Calculated properties

Zr4Co2N (Fd-3m) by r2SCAN → ΔHf -0.72 eV/atom
orthorhombic BiRhHf14Ti8O48 (Cmm2, No. 35) by r²SCANh → density ρ 7.80 g/cm³
orthorhombic La3Th2N4H (Immm, No. 71) by r2SCAN → density ρ 8.69 g/cm³, energy relative to competing phases 53 meV atom⁻¹, cohesive energy (E_coh) 5.93 eV/atom, D(EF) 0.49 per eV per atom
tetragonal Sr2MgO2Cl2 (I4/mmm, No. 139) by r²SCAN+rVV10 → volume 17.7 Å³ per atom
RbK2SeF (Pna21) by HSE06 → calculated smallest valence-to-conduction band separation at the same k-point 3.13 eV, calculated SOC-corrected band gap 3.04 eV
Sn2SbTe (P4/nmm) by r²SCAN+rVV10 → density ρ 6.78 g/cm³, energy relative to competing phases 20 meV atom⁻¹, cohesive energy (E_coh) 3.19 eV/atom, D(EF) 0.35 per eV per atom
cubic ErPt (Pm-3m, No. 221) by r2SCAN → ΔHf -1.37 eV/atom [experiment: ErPt (Pnma): formation enthalpy -237 kJ/mol, or -1.23 eV/atom (powder, direct synthesis calorimetry)]
triclinic Cu2Mo4O13 (P-1, No. 2), (100) surface by r2SCAN → surface energy σ 0.29 J/m^2
monoclinic Bi3RuNb12O36 (Pm, No. 6) by r2SCAN → ΔHf -2.54 eV/atom
Ca2ZrO3 (P63/mmc) by r²SCANh → ΔHf -3.04 eV/atom
orthorhombic Sr3GeO4(O2) (Pbcn, No. 60) by HSE06 → calculated smallest valence-to-conduction band separation at the same k-point 5.30 eV, calculated SOC-corrected band gap 5.29 eV
YAu3Zn2 (P-3m1) by PBEsol → density ρ 12.47 g/cm³, energy relative to competing phases 20 meV atom⁻¹, D(EF) 0.40 per eV per atom
orthorhombic WPt3 (Pmmn, No. 59), (201) surface by r2SCAN → vacuum work function 5.30 eV
Pt2SbAs3 (P21) by HSE06 → calculated smallest valence-to-conduction band separation at the same k-point 0.92 eV, calculated SOC-corrected band gap 0.11 eV
tetragonal Zr3TaN4 (P4/mmm, No. 123) by PBEsol → ΔHf -1.71 eV/atom
hexagonal TiB2 by r2SCAN → bulk modulus B0 261 GPa [experiment: bulk modulus 237 GPa]
monoclinic Ca6Bi2S3 (C2/m, No. 12), (10-1) surface by r²SCAN+rVV10 → surface energy σ 0.47 J/m^2
BaScGa (P-62m), (10-10) surface by PBEsol (remark: perhaps lowered by a distortion) → surface energy σ 0.58 J/m^2
tetragonal CaCuSb (P4/nmm, No. 129) by r²SCAN+rVV10 → net spin moment 0.00 Bohr magnetons per atom
Ti7C6 (R-3) by r2SCAN → rigidity modulus 178 GPa, tensile modulus 420 GPa
MnFeIr2 (Cmcm), (001) surface, slab: large by r2SCAN → r²SCAN ΔE_ads(N) -0.33 eV, r²SCAN ΔE_ads(O) -0.37 eV, E_ads(N) − E_ads(O) (r2SCAN) 0.03 eV
orthorhombic CaGd2MgAlSi3O11N (F222, No. 22) by r2SCAN (remark: the magnetic order is undecided) → maximum on-site magnetic moment 6.88 μ_B, saturation magnetic polarisation Js 0.00 T, lowest energy among non-FM spin configurations, referenced to FM 0.0 meV per magnetic atom
trigonal WSiP3 (P-3m1, No. 164) by r2SCAN → net spin moment 0.00 Bohr magnetons per atom
Cs4IrSi22 (P42/mmc) by r2SCAN → bulk modulus B0 69 GPa